Computed values

compound & space group & system & method & remark & result & observed \\
\hline
α-Ti & - & +2.4% equibiaxial strain in (0001), other strain components zero & MEAM (force field) & without LO-TO splitting & maximum zone-center phonon frequency (no LO-TO splitting) 239 cm^-1 & - \\
Sn2Si5Ge7 & Imm2, orthorhombic & ordered, space group Imm2, 43% unlike pairs & GFN1-xTB (tight binding) & - & E_rel (reference: Imm2 ordering, 29% unlike pairs) -11.98 meV per atom & - \\
ordered Sc0.75In0.25N & C2/c, monoclinic & - & PW91 & doubtful: it includes the strain energy of another functional's geometry & heat of formation -1.60 eV atom⁻¹ & - \\
Ti2NbCN2 & Amm2 & -0.5% biaxial strain in the (100) plane & DFT-PBEsol & - & density of electronic states g(E) within roughly 0.4 eV on either side of the Fermi level 0.365 states/eV per atom; strain energy 1.277 meV per atom; average in-plane stress (σ_xx + σ_yy)/2 (tensile > 0) -3.896 GPa & - \\
ordered GeS0.5Se0.5 & Pmn21, orthorhombic & - & GW (G0W0@PBE) & - & calculated energy band gap 1.10 eV & GeS0.5Se0.5 (alloy, Pnma): band gap 1.28 eV (optical absorption) \\
ZnHfO3 & R3c, rhombohedral & +2% equibiaxial strain in (11-20), other strain components zero & DFT-PBE & doubtful: a control may not isolate what it is meant to, or may not be quite as described & effective mass of electrons 0.38 mₑ & - \\
NbWTe4 & - & sheet, +3% biaxial strain in its plane & DFT-r2SCAN & - & density of electronic states g(E) within roughly 0.2 eV on either side of the Fermi level 0.563 states/eV per atom; strain energy 17.45 meV per atom; mean in-plane 2D stress (positive = tensile) 2.478 N/m & - \\
La2ScAlO6 & R-3, rhombohedral & - & DFT-PBEsol & - & mean atomic volume 11.9 Å^3/atom & - \\
Nb2Zr2TiN5 & R-3m, rhombohedral & - & MACE-MPA-0 (machine-learned potential) & without LO-TO splitting & maximum zone-center phonon frequency (no LO-TO splitting) 485 cm^-1 & - \\
Hg2ZnN2 & I4/mmm & - & PET-MAD-S 1.6 (machine-learned potential) & - & K_0 91 GPa & - \\
ZrNF & P42/mmc, tetragonal & - & DFT-PBEsol & - & total energy with respect to the F-43m-ordered phase 280.7 meV per atom & - \\
Rb3K3Au2O2 & P-4m2 & - & DFT-PBE & - & heat of formation -0.72 eV atom⁻¹ & - \\
W3VS8 & Imm2, orthorhombic & under uniaxial strain of +1% in the [100] direction, other dimensions fixed & DFT (LDA) & - & density of electronic states g(E) within roughly 0.4 eV on either side of the Fermi level 0.231 states/eV per atom; strain energy 1.319 meV per atom; uniaxial tensile stress (negative in compression) 2.506 GPa & - \\
Zr3Si5C8 & P3m1 & +2% uniaxial strain along [0001] & DFT-PBE & - & mean strain normal to the load axis -0.400 % & - \\
NaAlGe & F-43m, cubic & - & DFT (LDA) & - & heat of formation -0.09 eV atom⁻¹ & - \\
Ga2AlP3 & P3m1, trigonal & - & HSE06@PBE & - & calculated energy band gap 2.19 eV & - \\
ordered Al0.5In1.5O3 & R3, rhombohedral & - & WC & - & calculated energy band gap 1.43 eV & - \\
BiSbSeTe2 & R3m, rhombohedral & 1.5 GPa & HSE06@PBE & doubtful: the gap is so narrow that the bands may be crossed or inverted & calculated min. direct gap 0.030 eV & - \\
Ti3AlC & Pm-3m, cubic & - & DFT-r2SCAN & - & density of electronic states g(E) within roughly 0.2 eV on either side of the Fermi level 0.568 states/eV per atom & - \\
Ta2O5 & Cm, monoclinic & ε_[001] = +4.5%, uniaxial & DFT-PBEsol & - & hole effective mass m_h* harmonically averaged over directions 2.460 mₑ & - \\
Pb2SnTiO6 & P4mm, tetragonal & - & DFT (LDA) & doubtful: it includes the strain energy of another functional's geometry & heat of formation -2.15 eV atom⁻¹ & - \\
ordered MgSe0.25Te0.75 & P3m1, trigonal & (0001) biaxial strain, ε = +0.75% & DFT-PBE & - & lowest optical-branch frequency at the BZ center (negative for an imaginary mode) 32.01 cm^-1; one-third of the trace of the high-frequency dielectric tensor 5.356 & - \\
WTeMo2O12 & P4, tetragonal & (100) biaxial strain, ε = -2.25% & DFT-PBE & - & calculated min. direct gap 0.843 eV & - \\
Si3Ge3N8 & Pm & -1.5% biaxial strain in the (001) plane & PBE0@PBE & - & calculated min. direct gap 5.726 eV & - \\